DFT results

Formula & Symmetry & System & Theory & Remark & Volume [Å³/atom] & observed \\
\hline
ZnAl2B6 & P6/mmm & P6/mmm site ordering, fraction of unlike pairs = 50% & TM & - & 8.5 & - \\
Ga$_2$Co$_2$Yb & I4/mmm & (001) plane strained biaxially by -3% & GGA-PBEsol & - & 15.2 & - \\
Pb$_2$AlCo$_2$ & P$\bar{3}$m1 & - & r²SCAN+rVV10 & - & 19.0 & - \\
ScZrCoSi2 & C2/m & - & N12 & - & 15.4 & - \\
FeCu2Au & R-3m & - & r²SCAN & - & 13.6 & - \\
C$_6$H$_{18}$Cl$_4$P$_2$Si & P2$_1$/c & - & r²SCAN+D3(BJ) & - & 10.9 & volume = 11.17 Å³/atom (120 K, diffraction) \\
Fe$_3$GaBa$_2$O$_8$ & P3 & - & r²SCAN & not the ground state & 16.3 & - \\
C2H6Zn & P21/c & at 8 GPa & LDA & - & 6.5 & - \\
ZrPdAgTl & F-43m & - & SevenNet-0 (machine-learned potential) & - & 19.4 & - \\
InLi$_2$Ce & Fm$\bar{3}$m & - & optPBE-vdW & - & 21.7 & - \\
monoclinic CdSiO$_3$ & - & -2% axial strain in the [010] direction & r²SCAN & - & 12.6 & unstrained CdSiO3 (P21/c): volume = 12.62 Å³/atom (293 K, diffraction) \\
Sn$_4$AuPd & P4/mmm & - & PET-OMat-S (machine-learned potential) & - & 24.9 & - \\
TaNbRuCo3 & R3m & +1.6% biaxial strain in the (11-20) plane & MACE-MPA-0 (machine-learned potential) & - & 13.7 & - \\
VNaCs$_2$ClF$_5$ & I4mm & nonmagnetic calculation & GGA-PBEsol & - & 18.6 & - \\
AlGa$_2$P$_2$As & Pmm2 & - & PET-MAD-S 1.6 (machine-learned potential) & - & 21.2 & - \\
SnO$_2$ & P6$_2$22 & - & HSE & - & 22.7 & SnO2 (P42/mnm): volume = 11.97 Å³/atom (diffraction) \\
chalcostibite CuSbS$_2$ & - & at 3 GPa & r²SCAN & - & 19.9 & CuSbS2 (Pnma) at ambient pressure: volume = 20.70 Å³/atom (diffraction) \\
Hf$_2$CAs & P6$_3$/mmc & (0001) plane strained biaxially by +1% & PBEsol+SOC & - & 15.6 & - \\
AlRh$_2$Ti & Fm$\bar{3}$m & - & LAK & - & 14.5 & - \\
MoNbSe$_4$ & Pmmn & - & rVV10 & - & 22.0 & - \\
BaHfPb2O6 & F-43m & - & r²SCAN+rVV10 & - & 14.7 & - \\
ordered In$_{0.25}$Al$_{0.75}$P$_{0.5}$Sb$_{0.25}$As$_{0.25}$ & Cm & (100) plane strained biaxially by -1% & PET-MAD-S 1.6+D3(BJ) (machine-learned potential) & - & 23.7 & - \\
ZnInN & P4/nmm & - & LDA & - & 14.6 & - \\
ordered Ba$_{1.5}$Sr$_{1.25}$Ca$_{0.25}$Mg & C2/m & (010) plane strained biaxially by +1% & MACE-MPA-0 (machine-learned potential) & - & 48.5 & - \\